{"compound": "AlRuO4", "space_group": "Cmmm", "method": "DFT (r2SCAN)", "cell volume per atom [A^3/atom]": 10}
{"compound": "ZnGa2HfS6", "space_group": "P1", "method": "r²SCAN+rVV10", "E_form [eV/atom]": -1.1}
{"compound": "FeGa", "space_group": "Pnma", "system": "(100) surface", "method": "DFT (r2SCAN)", "surface energy γ [J m-2]": 1.2}
{"compound": "SrO", "space_group": "P63/mmc", "method": "a learned potential, on a structure that the potential relaxed and DFT didn't", "mean atomic volume of the structure optimised with a machine-learned potential and not with DFT [A^3/atom]": 16.70, "MLIP formation energy (MLIP-relaxed structure, no DFT relaxation) [eV/atom]": -2.981, "MLIP energy above competing phases (MLIP-relaxed structure, no DFT relaxation) [meV atom⁻¹]": 99, "experiment": "SrO (Fm-3m): volume = 17.01 Å³/atom (diffraction); SrO (NaCl type, Fm-3m): formation enthalpy = -592 kJ/mol (298 K)"}